Simulation summary

When monoclinic KScCd₂F₈ (Cm) is calculated with DFT-PBE, the D_calc is 3.310 g/cc, the mean nearest-neighbor separation is 2.100 Å, the lattice parameter a is 17.34 Å, the b is 4.122 Å, the c is 6.549 Å and the lattice angle β of the conventional cell is 98.95 deg. We ran DFT-r2SCAN on hexagonal MgCuO₂ (P6̄m2) and found that its volume per atom is 10.8 Å³ per atom. We ran PBEsol+U on PbMnO3 (P63/mmc) and found that its maximum local spin moment is 3.059 Bohr magnetons. We ran DFT-PBEsol on rhombohedral Ag₄PbP₁₀ (R3m) (fixed Cu₄PbP₁₀ cell) and found that its DOS within ~0.4 eV of E_F is 0.061 states/eV per atom. We ran HSE06@PBE on rhombohedral Cs₂O (cesium oxide) (R3̄m) (uniaxial strain ∥ [11̄00]: -1.5%) and found that its calculated smallest direct gap is 2.328 eV. In the lab, unstrained Cs2O (R-3m) shows a smallest direct gap of 2.2 eV (powder, 4.2 K, optical absorption). We ran PET-MAD-S 1.6 (machine-learned potential) on BaHgTe2 (R-3m) and found that its volume per atom is 35.5 Å³ per atom. We ran PBE0@PBE on LaSb3O9 (C2221) and found that its calculated smallest direct gap is 4.102 eV. We ran DFT-PBE on hexagonal Ag₆MgO₄ (P6₃mc) and found that its D_calc is 7.633 g/cc, its mean nearest-neighbor separation is 2.189 Å, its lattice parameter a is 7.705 Å, its c is 6.224 Å and its mean radius of the first coordination shell around the silver site is 2.438 Å. When trigonal CoPd₂Si₆ (P3̄m1) is calculated with DFT-PBE, the volume per atom is 15.1 Å³ per atom. When tetragonal Pb₂ZrTiO₆ (PZT 50/50) (P4mm) (uniaxial strain ∥ [110]: -1%) is calculated with DFT-PBE, the harmonic mean of the directional hole effective masses is 0.581 m0, the E_strained − E_unstrained is 0.283 meV per atom and the uniaxial stress (tension positive) is -0.909 GPa. When cubic TiNb₃Li₄ (Im3̄m) is calculated with DFT-PBE, the minimum optical phonon frequency ω_min at the Γ point (imaginary modes negative) is 73.31 cm^-1. We ran BLYP on B2NP (P3m1) (-0.5% uniaxial strain along [1-100]) and found that its E_strained − E_unstrained is 0.292 meV per atom and its uniaxial stress (tension positive) is -1.859 GPa. We ran rev-vdW-DF2 on moschelite (mercurous iodide) (I4/mmm) and found that its volume per atom is 35.6 Å³ per atom. In the lab, HgI (I4/mmm) shows a volume of 35.39 Å³/atom (diffraction). When a sheet of HfSnS2Se2 (+2% uniaxial strain in its plane, at right angles to a shortest lattice vector, other dimensions held) is calculated with MS2 (remark: doubtful), the ionization potential is 6.28 eV. When rhombohedral MgBi₂HfO₆ (R3) (fixed MgBi₂TiO₆ cell) is calculated with AM05 (remark: doubtful), the harmonic mean of the directional hole effective masses is 2.079 m0. When monoclinic GeSiS₂Se₂ (C2) (67% unlike-species pairs, C2 ordering) is calculated with DFT (LDA), the volume per atom is 23.1 Å³ per atom.